DFT results

WMo3 (space group P4/mmm) by PBEsol -> unit-cell parameter a 3.135 Å, length of lattice vector c 6.271 Å, ρ 12.71 g/cc, mean nearest-neighbour distance 2.714 Å
NaCl-type potassium hydride by PBEsol -> unit-cell parameter a 5.604 Å, ρ 1.514 g/cc, mean nearest-neighbour distance 2.802 Å, average bond length from H to its 6 closest atoms 2.802 Å [measured: a = 5.7 Å (B1), density 1.43 g/cm³ (B1)]
B1 calcium oxide by PBEsol -> unit-cell parameter a 4.776 Å, ρ 3.419 g/cc, mean nearest-neighbour distance 2.388 Å, minimum first-shell distance around Ca 2.388 Å, maximum distance from Ca to its first-shell neighbors 2.388 Å [measured: a = 4.807 Å (lime, rock-salt), density 3.35 g/cm³ (theoretical density)]
AlB2-type LuB2 (space group P6/mmm) by PBEsol -> unit-cell parameter a 3.216 Å, length of lattice vector c 3.657 Å, ρ 9.969 g/cc, mean nearest-neighbour distance 2.106 Å, average bond length from Lu to its 12 closest atoms 2.606 Å [measured: a = 3.246, c = 3.704 Å (hexagonal), density 9.656 g/cm³ (X-ray density)]
RuB2 (space group Pmmn) by PBEsol -> unit-cell parameter a 2.852 Å, b-axis lattice constant 4.624 Å, length of lattice vector c 4.022 Å, ρ 7.681 g/cc, mean nearest-neighbour distance 1.931 Å [measured: a = 4.645, b = 2.865, c = 4.046 Å (orthorhombic layered, puckered boron honeycomb, powder x-ray diffraction, on the paper's own axes), density 7.567 g/cm³ (X-ray)]
Zr2Ag (space group I4/mmm), (001) biaxial strain, ε = +1.5% by PBEsol -> unit-cell parameter a 3.266 Å, length of lattice vector c 11.66 Å, ρ 7.752 g/cc, mean nearest-neighbour distance 2.984 Å, minimum first-shell distance around Ag 2.984 Å, maximum distance from Ag to its first-shell neighbors 3.266 Å [measured: unstrained Zr2Ag (C11b, I4/mmm): a = 3.253 Å]
GeSiC2 (space group R3m), +1% biaxial strain in the (0001) plane by PBEsol -> unit-cell parameter a 3.179 Å, length of lattice vector c 16.12 Å, ρ 4.405 g/cc, mean nearest-neighbour distance 1.772 Å, minimum first-shell distance around Si 1.944 Å, maximum distance from Si to its first-shell neighbors 1.944 Å
ε-titanium hydride (space group I4/mmm) by PBEsol -> unit-cell parameter a 3.176 Å, length of lattice vector c 4.139 Å, ρ 3.967 g/cc, mean nearest-neighbour distance 1.895 Å [measured: a = 3.163, c = 4.391 Å, density 3.9 g/cm³ (tetragonal)]
NaN3 (space group R-3m), at 5 GPa by r2SCAN -> unit-cell parameter a 3.361 Å, length of lattice vector c 15.21 Å, ρ 2.176 g/cc, mean nearest-neighbour distance 1.474 Å, minimum first-shell distance around N 1.175 Å, maximum distance from N to its first-shell neighbors 1.175 Å [measured: NaN3 (F5_1, trigonal, R-3m) at ambient pressure: a = 3.646, c = 15.214 Å; NaN3 (hexagonal, R-3m) at ambient pressure: density 1.846 g/cm³ (293 K)]
Ti2CuAl (space group I4/mmm) by PBEsol -> unit-cell parameter a 3.860 Å, length of lattice vector c 7.880 Å, ρ 5.268 g/cc, mean nearest-neighbour distance 2.730 Å
fluorite calcium fluoride by PBEsol -> unit-cell parameter a 5.425 Å, ρ 3.248 g/cc, mean nearest-neighbour distance 2.349 Å [measured: a = 5.463 Å (298 K, diffraction), density 3.19 g/cm³ (298 K, Eu-activated)]
half-Heusler hafnium nickel tin by PBEsol -> unit-cell parameter a 6.034 Å, ρ 10.76 g/cc, mean nearest-neighbour distance 2.613 Å, average bond length from Sn to its 4 closest atoms 2.613 Å [measured: a = 6.08 Å (half-Heusler, synchrotron powder XRD), density 10.5 g/cm³ (AgAsMg type, powder, X-ray density)]